Computed values

According to HSE06, 1T-hafnium diselenide [P-3m1] (at 1 gigapascals) has a calculated electronic band gap of 0.85 eV. In the lab, HfSe2 (P-3m1) at ambient pressure shows a band gap of 1.1 eV.

At the PBE level, WNb$_{3}$ZrC$_{5}$ [R3m] shows a density of states within about 0.2 eV of the Fermi energy of 0.319 states/eV per atom.

According to HSE06@PBE, SrLi$_{4}$Se$_{2}$Br$_{2}$ [P4/mmm] (-0.75% uniaxial deformation along [110]) has a calculated electronic band gap of 3.72 eV.

At the PET-MAD-S 1.6 (machine-learned potential) level, In$_{2}$PSb [R3m] shows a stiffness matrix element C44 of 21.01 GPa, a Poisson's ratio ν$_{H}$ in the Hill approximation of 0.305, an empirically estimated Vickers hardness of 3.487 GPa, a longitudinal sound velocity v$_{l}$ (polycrystalline) of 3.950 km/s, a polycrystalline shear wave velocity of 2.093 km/s and a θ$_{D}$^el of 223.9 K.

According to SevenNet-0+D3(BJ) (machine-learned potential), Zr$_{3}$HfS$_{8}$ [I-42m] has a ΔE$_{f}$ of -1.55 eV/atom.

At the r²SCAN+D3(BJ) level, Mo$_{3}$NbS$_{7}$Se [Pm] (biaxial ε$_{∥}$ = -1.5%, (001) plane) shows a calculated electronic band gap of 0.00 eV.

According to r2SCAN, Ge5Si3 [P3m1] (at 2 GPa) has a calculated electronic band gap of 0.42 eV.

At the PBEsol level, GaCu$_{2}$Sr [R-3m] shows a density of states within about 0.2 eV of the Fermi energy of 0.468 states/eV per atom and an average band velocity magnitude at E$_{F}$ of 6.444 10⁵ m/s.

According to PBEsol, a sheet of InCl$_{3}$ (indium(III) chloride) (lattice parameters set to InBr$_{3}$ values) has an average distance from each atom to its closest neighbor of 2.558 Å, a distance between the outermost atomic planes of 2.850 Å and a ⟨d$_{NN}$⟩ (Cl site, 2-fold coordination) of 2.558 Å.

At the PBE+D3(BJ) level, Sc$_{2}$Te$_{3}$ (scandium(III) telluride) [R-3m] shows a calculated direct band gap of 0.951 eV.

According to PBE, KNaSbNbO6 [F-43m] (+3% biaxial strain in the (110) plane) (remark: doubtful) has a directionally averaged hole effective mass (harmonic mean) of 1.519 mₑ.

At the GW (G0W0@PBE) level, RbBr (rubidium bromide) [F-43m] shows a calculated direct band gap of 6.977 eV. When RbBr (Fm-3m) is measured, the band gap is 7.7 eV (single crystal).

At the PBEsol level, InAlBi2 [R3m] shows a cell volume per atom of 34.7 Å3/atom.

According to MACE-MPA-0 (machine-learned potential), CoRuSi$_{4}$ [R-3m] has a frequency of the lowest Γ-point optical mode (negative values denote imaginary frequencies) of 85.91 cm^-1.

At the PBE level, AlNi$_{2}$Ti [Fm-3m] shows a density of states within about 0.2 eV of the Fermi energy of 0.884 states/eV per atom and an average band velocity magnitude at E$_{F}$ of 2.845 10⁵ m/s.

At the PBEsol level, Sc3Ga2N5 [I4/mmm] (+3% biaxial strain in the (100) plane) shows a strain energy E$_{s}$ of 26.88 meV atom⁻¹ and an average in-plane stress (tensile positive) of 13.21 GPa.

According to PBE, Ta2TiN3 [P-6] has a ΔE$_{f}$ of -1.29 eV/atom.

At the LDA level, Ge3N4 [P31c] shows a cell volume per atom of 12.2 Å3/atom.

At the PET-OMat-S (machine-learned potential) level, AlIn$_{3}$NSb$_{3}$ [Pmm2] (biaxial ε$_{∥}$ = +1%, (001) plane) shows a cell volume per atom of 29.0 Å3/atom.

According to PBE+D3(BJ), LiBiO$_{3}$ (lithium bismuthate) [R-3c] (remark: doubtful: it includes the strain energy of another functional's geometry) has a ΔE$_{f}$ of -1.26 eV/atom.

At the PBE level, TiCuLi$_{2}$NaSe$_{4}$ [P-42m] (at 1 gigapascals) shows a lattice parameter a of 6.209 Å, a unit cell dimension c of 5.691 Å, a volumetric mass density of 3.513 g/cc, an average distance from each atom to its closest neighbor of 2.494 Å, a shortest center-to-vertex distance in the Li coordination polyhedron of 2.593 Å and a maximum distance from Li to its first-shell neighbors of 2.593 Å.

According to PBE+D3(BJ), CdI2-type nickel ditelluride (biaxial ε$_{∥}$ = +0.75%, (10-10) plane) has a frequency of the lowest Γ-point optical mode (negative values denote imaginary frequencies) of 79.77 cm^-1.

At the PBE+U level, NiCuNa$_{2}$F$_{6}$ [P4mm] shows a cell volume per atom of 12.8 Å3/atom.

At the PBE level, NiRuGeSi [P2$_{1}$] (-0.5% uniaxial deformation along [010]) shows a calculated electronic band gap of 0.00 eV.